Simulation summary

trigonal GaAl5P3As3 in P3m1, (0001) in-plane biaxial strain of +1%; r²SCAN (remark: without LO-TO splitting); highest optical phonon frequency at Γ: 461 1/cm
Li3OBr antiperovskite; SevenNet-0 (machine-learned potential) (remark: without LO-TO splitting); highest optical phonon frequency at Γ: 450 1/cm
orthorhombic GeSi2 in Imma, pressurized to 4.5 GPa; PET-OMat-S (machine-learned potential) (remark: without LO-TO splitting); highest optical phonon frequency at Γ: 518 1/cm
rock-salt HfN, -2% uniaxial strain parallel to [001]; GGA-PBE (remark: without LO-TO splitting); highest optical phonon frequency at Γ: 545 1/cm
cubic ZrO2 in Fm-3m, pressurized to 6 GPa; r²SCAN (remark: without LO-TO splitting); highest optical phonon frequency at Γ: 593 1/cm; vs measured: ZrO2 (monoclinic, P21/c) at ambient pressure: highest zone-centre phonon 753 cm⁻¹ (powder, Raman spectroscopy)
trigonal MnNbP2 in P-3m1; PET-OMat-S (machine-learned potential) (remark: without LO-TO splitting); highest optical phonon frequency at Γ: 354 1/cm
zinc-blende MnN in F-43m; GGA-PBEsol (remark: without LO-TO splitting); highest optical phonon frequency at Γ: 515 1/cm
ordered GaTe0.5Se0.5, two-dimensional (2D) nanosheet, -1% in-plane uniaxial strain perpendicular to the shortest lattice vector; GGA-PBEsol (remark: without LO-TO splitting); highest optical phonon frequency at Γ: 298 1/cm
ZnHgF3 in R-3c; SevenNet-l3i5 (machine-learned potential) (remark: without LO-TO splitting); highest optical phonon frequency at Γ: 455 1/cm
rock-salt ScN in Fm-3m; GGA-PBEsol (remark: without LO-TO splitting); highest optical phonon frequency at Γ: 304 1/cm; vs measured: ScN (Fm-3m): highest zone-centre phonon 340.7 cm⁻¹ (film, spectroscopic ellipsometry)
tetragonal La3RuAl2O9 in P4/mmm; MACE-MPA-0 (machine-learned potential) (remark: without LO-TO splitting); highest optical phonon frequency at Γ: 756 1/cm
cubic AgTe3 in Im-3m; MACE-MPA-0 (machine-learned potential) (remark: without LO-TO splitting); highest optical phonon frequency at Γ: 100 1/cm
monoclinic ordered PbSn4Se2.5Te2.5 in Cm; PET-MAD-S 1.6 (machine-learned potential) (remark: without LO-TO splitting); highest optical phonon frequency at Γ: 144 1/cm
cubic SrTiO3 in Pm-3m, +3% uniaxial strain along [001]; PET-OMat-S (machine-learned potential) (remark: without LO-TO splitting); highest optical phonon frequency at Γ: 509 1/cm; vs measured: unstrained SrTiO3 (cubic perovskite, Pm-3m): highest zone-centre phonon 546 cm⁻¹ (earlier experimental reports)
orthorhombic TaTi2RuO8 in Pmmm; PET-OMat-S (machine-learned potential) (remark: without LO-TO splitting); highest optical phonon frequency at Γ: 739 1/cm
Si2CGe in P-4m2; r²SCAN (remark: without LO-TO splitting); highest optical phonon frequency at Γ: 620 1/cm